DFT results

Formula; Functional; Calculated minimum direct energy gap [eV]; observed
zinc-blende indium antimonide; r2SCAN+rVV10; 0.11; band gap 0.24 eV (zinc blende)